1. ZnGeAs2 [R3m]: PBE near-Fermi-level density of states (DOS, window half-width ≈ 0.2 eV) 0.174 states/eV per atom, average vF 4.304 10⁵ m/s
2. CuPdNiSn [F-43m, #216], on the lattice of CuPdNiGa: r2SCAN+rVV10 near-Fermi-level density of states (DOS, window half-width ≈ 0.2 eV) 0.410 states/eV per atom, average vF 8.258 10⁵ m/s, highest spin magnetic moment among all atomic sites 0.000 μB
3. Ta2Mo3Co3 [Amm2, #38], at 6 GPa: PBEsol near-Fermi-level density of states (DOS, window half-width ≈ 0.2 eV) 1.198 states/eV per atom
4. Ni3P [P6_3/mmc, #194]: PBEsol near-Fermi-level density of states (DOS, window half-width ≈ 0.2 eV) 0.820 states/eV per atom
5. V3Nb3Si2 [R32, #155], on the lattice of Ta3Nb3Si2: PBEsol near-Fermi-level density of states (DOS, window half-width ≈ 0.2 eV) 1.520 states/eV per atom
6. NiTeSe [P3m1], +2% uniaxial strain along [0001], other dimensions held: PBEsol near-Fermi-level density of states (DOS, window half-width ≈ 0.2 eV) 0.491 states/eV per atom, average vF 5.420 10⁵ m/s, strain energy 1.833 meV per atom, uniaxial stress (tension positive) 1.510 GPa
7. CeYCo4Si4 [C2/m, #12], +2% biaxial strain in the (001) plane, other dimensions held: rVV10 (remark: doubtful) near-Fermi-level density of states (DOS, window half-width ≈ 0.2 eV) 0.841 states/eV per atom
8. NdIr3B2 [P6/mmm, #191], -2.4% uniaxial strain along [11-20]: PBEsol near-Fermi-level density of states (DOS, window half-width ≈ 0.2 eV) 1.401 states/eV per atom, DOS spin polarization near EF 77.32 %, highest spin magnetic moment among all atomic sites 3.028 μB, strain energy 8.114 meV per atom
9. Ba2ZrRuO6 [Fm-3m, #225], -3% biaxial strain in the (001) plane: PBEsol near-Fermi-level density of states (DOS, window half-width ≈ 0.2 eV) 0.269 states/eV per atom, DOS spin polarization near EF -83.50 %, highest spin magnetic moment among all atomic sites 1.034 μB
10. TiReSi [P-62m, #189]: optB88-vdW near-Fermi-level density of states (DOS, window half-width ≈ 0.2 eV) 0.246 states/eV per atom
11. HfReS2Se2 [P-6m2, #187], +2.4% biaxial strain in the (0001) plane: PBE near-Fermi-level density of states (DOS, window half-width ≈ 0.2 eV) 0.365 states/eV per atom
12. Sb2RuCoO6 [P4mm, #99], at 4 GPa: rev-vdW-DF2 near-Fermi-level density of states (DOS, window half-width ≈ 0.2 eV) 0.462 states/eV per atom
13. ScB3N4 [Pmm2, #25]: vdW-DF-cx (remark: doubtful) near-Fermi-level density of states (DOS, window half-width ≈ 0.2 eV) 0.115 states/eV per atom
14. CsCl-type NiMn: revPBE near-Fermi-level density of states (DOS, window half-width ≈ 0.2 eV) 0.752 states/eV per atom, average vF 3.484 10⁵ m/s, DOS spin polarization near EF -64.95 %, highest spin magnetic moment among all atomic sites 3.422 μB
15. rock-salt HfN [Fm-3m], +1.2% biaxial strain in the (001) plane: WC near-Fermi-level density of states (DOS, window half-width ≈ 0.2 eV) 0.303 states/eV per atom, average vF 10.86 10⁵ m/s
16. Fe2Co3Ni3 [P-4m2, #115]: revPBE near-Fermi-level density of states (DOS, window half-width ≈ 0.2 eV) 0.736 states/eV per atom, DOS spin polarization near EF -51.45 %, highest spin magnetic moment among all atomic sites 2.712 μB
17. fcc Co: PBE near-Fermi-level density of states (DOS, window half-width ≈ 0.2 eV) 1.163 states/eV per atom, average vF 3.775 10⁵ m/s, DOS spin polarization near EF -73.84 %, shear modulus (VRH average) 102.9 GPa, E_VRH 265.0 GPa, C11 291.9 GPa [experiment: Young's modulus 199.7 GPa (β (fcc), 298 K), C11 225 GPa (298 K); Co (P63/mmc): shear modulus 78.5 GPa (298 K)]
18. InBP2 [P-4m2, #115], +3% biaxial strain in the (001) plane: WC near-Fermi-level density of states (DOS, window half-width ≈ 0.2 eV) 0.071 states/eV per atom
19. K2AuAlI6 [P4/mmm]: WC near-Fermi-level density of states (DOS, window half-width ≈ 0.2 eV) 0.096 states/eV per atom
20. LaYTi2Se6 [Fm-3m]: r²SCAN near-Fermi-level density of states (DOS, window half-width ≈ 0.2 eV) 0.499 states/eV per atom
21. YGa3N4 [Pmmm, #47], on the lattice of YIn3N4: RPBE (remark: doubtful) near-Fermi-level density of states (DOS, window half-width ≈ 0.2 eV) 0.137 states/eV per atom
22. Zr3Sn [Fm-3m, #225], +3% uniaxial strain along [111]: PBEsol near-Fermi-level density of states (DOS, window half-width ≈ 0.2 eV) 1.472 states/eV per atom, average vF 2.166 10⁵ m/s, strain energy 7.884 meV per atom, uniaxial stress (tension positive) 3.837 GPa
23. Cs2CuScBr6 [P4/mmm, #123]: revPBE near-Fermi-level density of states (DOS, window half-width ≈ 0.2 eV) 0.128 states/eV per atom
24. FePd3PtNi3 [P-4m2, #115], on the lattice of FeCo3PtNi3: PBEsol near-Fermi-level density of states (DOS, window half-width ≈ 0.2 eV) 1.013 states/eV per atom, DOS spin polarization near EF -33.69 %, highest spin magnetic moment among all atomic sites 2.726 μB
25. L12 LuAl3 [Pm-3m], on the lattice of LuGa3: rSCAN (remark: doubtful) near-Fermi-level density of states (DOS, window half-width ≈ 0.2 eV) 0.299 states/eV per atom
26. LaCrGe3 [P6_3/mmc, #194]: PW91 near-Fermi-level density of states (DOS, window half-width ≈ 0.2 eV) 0.339 states/eV per atom, DOS spin polarization near EF -44.46 %, highest spin magnetic moment among all atomic sites 1.748 μB [experiment: ordered moment 1.22 μB (for Cr, by neutron diffraction)]
27. NaCl-type AgF: optB88-vdW (remark: doubtful) near-Fermi-level density of states (DOS, window half-width ≈ 0.2 eV) 0.138 states/eV per atom
28. fcc Al: LDA near-Fermi-level density of states (DOS, window half-width ≈ 0.2 eV) 0.390 states/eV per atom, average vF 15.12 10⁵ m/s, shear modulus (VRH average) 36.88 GPa, E_VRH 96.12 GPa, Poisson's ratio (Hill) 0.303, longitudinal wave speed cL in a polycrystal 6.801 km s⁻¹ [experiment: shear modulus 26 GPa (bulk), Young's modulus 68.9 GPa (fcc), Poisson's ratio 0.35 (refined aluminium), longitudinal speed of sound 6420 m/s (298 K, rolled)]
29. Rb2WCl6 [Fm-3m, #225]: PBE near-Fermi-level density of states (DOS, window half-width ≈ 0.2 eV) 1.332 states/eV per atom
30. Cu [Fm-3m, #225]: rev-vdW-DF2 near-Fermi-level density of states (DOS, window half-width ≈ 0.2 eV) 0.304 states/eV per atom, average vF 10.88 10⁵ m/s, shear modulus (VRH average) 52.09 GPa, E_VRH 139.9 GPa, C11 185.9 GPa, C12 129.9 GPa [experiment: shear modulus 45.5 GPa (polycrystal, 291 K, worked, oscillation method), Young's modulus 117 GPa (hard temper), C11 170 GPa (fcc, single crystal, listed beside 0 K calculations), C12 123 GPa (fcc, single crystal, 298 K)]
31. OsAgS3 [R3c]: r²SCAN near-Fermi-level density of states (DOS, window half-width ≈ 0.2 eV) 0.655 states/eV per atom
32. VMoO5 [Amm2, #38], on the lattice of NbMoO5: vdW-DF-C09 near-Fermi-level density of states (DOS, window half-width ≈ 0.2 eV) 0.345 states/eV per atom, DOS spin polarization near EF 59.91 %, highest spin magnetic moment among all atomic sites 0.565 μB [experiment: unstrained VMoO5 (P4/n): ordered moment 0.41 μB (for V, 2 K, neutron powder diffraction)]